VTiSe3Te (Pm); rev-vdW-DF2; calculated VBM–CBM gap 0.00 eV
SrCuSeF (P4/nmm); LDA; elastic tensor component C33 94.19 GPa; elastic tensor component C44 33.75 GPa; Poisson's ratio (Hill) 0.313; polycrystalline longitudinal sound velocity 4.461 km/s; transverse wave speed c_T in a polycrystalline solid 2.326 km/s; elastic-constant Debye temperature T_D 302.3 K
HfZrTaNbSn2 (#39); r²SCAN; near-Fermi-level density of states (DOS, window half-width ≈ 0.4 eV) 0.527 states/eV per atom; relative energy E_rel (reference: C2 ordering) 0.132 meV/atom
AlWTiHf2N5 (#44); r²SCAN; near-Fermi-level density of states (DOS, window half-width ≈ 0.2 eV) 0.369 states/eV per atom
Na2Ba2UO2S4 (#2), +2.4% uniaxial strain along [001]; r²SCAN; volume 23.6 Å³ per atom [experimental value: unstrained Na2Ba2UO2S4 (P-1): volume 22.92 Å³/atom (100 K, diffraction)]
TiSnPtS6 (#146); rev-vdW-DF2; electron effective mass m* 1.14 m_e
Ga2BN3 (#44), at 5 GPa; HSE06; calculated VBM–CBM gap 4.25 eV
IrTl2SbO8 (#65); MACE-MPA-0 (machine-learned potential); Voigt–Reuss–Hill shear modulus 41.17 GPa; Young's modulus (Voigt–Reuss–Hill average) 110.1 GPa; Poisson's ratio (Hill) 0.337; polycrystalline longitudinal sound velocity 4.416 km/s; transverse wave speed c_T in a polycrystalline solid 2.189 km/s; elastic-constant Debye temperature T_D 305.7 K
Ni2CuIn5 (#44); GGA-PBEsol; volume 19.3 Å³ per atom
Sr3TiSiO7 (#107); GGA-PBEsol; calculated direct band gap 2.175 eV
MgTaCo2 (#225), on the lattice of MgTaRu2; MACE-MPA-0 (machine-learned potential); Voigt–Reuss–Hill shear modulus 54.97 GPa; Young's modulus (Voigt–Reuss–Hill average) 139.6 GPa; elastic tensor component C11 162.4 GPa; elastic tensor component C12 70.29 GPa; elastic tensor component C44 61.86 GPa; Poisson's ratio (Hill) 0.270
RbAuH2S2 (Pm); PBEsol+SOC; calculated direct band gap 1.194 eV
RbMgSb (P4/nmm); rSCAN; electron effective mass m* 0.29 m_e
Ta5Cr2 (#166), +0.75% biaxial strain in the (0001) plane; r²SCAN; near-Fermi-level density of states (DOS, window half-width ≈ 0.2 eV) 1.003 states/eV per atom; energy relative to the unstrained structure 1.840 meV/atom; avg. in-plane stress (+ = tension) 2.344 GPa
stannite Cu2HgSnS4, at 6 GPa; HSE06; calculated direct band gap 0.879 eV; median energy of optical transitions 5.084 eV [experimental value: Cu2HgSnS4 (I-42m) at ambient pressure: band gap 0.83 eV (powder, UV/Vis/NIR diffuse reflectance)]
CdSc2Zr (#123), +1.5% biaxial strain in the (001) plane; N12; calculated VBM–CBM gap 0.00 eV
MgLi3 (#221), on the lattice of MgGa3; MVS (remark: doubtful); mean Fermi speed 8.587 10⁵ m/s
Fe5GaSn2 (#123); OFR2; total magnetic moment per atom 1.29 μB/atom
Ga2Si2O7 (#12); r²SCAN; volume 10.4 Å³ per atom
BiAlB2O6 (C2), +2.25% shear strain between [100] and [010]; GGA-PBEsol; energy relative to the unstrained structure 0.700 meV/atom; τ 0.705 GPa
monoclinic InNbO4, +1.6% uniaxial strain along [100], other dimensions held; MACE-MPA-0 (machine-learned potential); energy relative to the unstrained structure 2.319 meV/atom; uniaxial stress (tension positive) 3.642 GPa
Lu5BiTe4 (#71); r²SCAN; density 9.533 g/cm3; mean NN distance 3.021 Å; a-axis length 4.304 Å; unit-cell parameter b 6.051 Å; c 21.32 Å; ⟨d⟩ from the Te site to its 6 NNs 3.026 Å
Y3MnAl3Sn2 (#189); optPBE-vdW; total magnetic moment per atom 0.18 μB/atom
NbCo3Ge2 (#123); MS2 (remark: doubtful: it includes the strain energy of another functional's geometry); E_f -0.20 eV per atom
MnCo5Ga2 (#139), +2% biaxial strain in the (110) plane; GGA-PBEsol; total magnetic moment per atom 1.12 μB/atom
YBiO4 (#141), -2.4% biaxial strain in the (001) plane, other dimensions held; r²SCAN; harmonic mean of the directional hole effective masses 0.777 m_e; energy relative to the unstrained structure 15.86 meV/atom; avg. in-plane stress (+ = tension) -6.767 GPa
IrNi (#221); HSE06; E_f 0.21 eV per atom
C15 NbCo2 (Fd-3m); r²SCAN; near-Fermi-level density of states (DOS, window half-width ≈ 0.2 eV) 1.468 states/eV per atom
VIn2AlO6 (#146); GGA-PBEsol; E_f -2.11 eV per atom
CaTiSeO6 (#149), on the lattice of CaGeSeO6; SevenNet-l3i5 (machine-learned potential); Voigt–Reuss–Hill shear modulus 45.93 GPa; Young's modulus (Voigt–Reuss–Hill average) 121.5 GPa; elastic tensor component C11 235.8 GPa; elastic tensor component C12 123.1 GPa; elastic tensor component C13 61.78 GPa; elastic tensor component C33 134.6 GPa
ZrNb2WC4 (#12); SOGGA11; near-Fermi-level density of states (DOS, window half-width ≈ 0.2 eV) 0.397 states/eV per atom
CuInSb (#107), on the lattice of AgInSb; r2SCAN+SOC; near-Fermi-level density of states (DOS, window half-width ≈ 0.2 eV) 0.446 states/eV per atom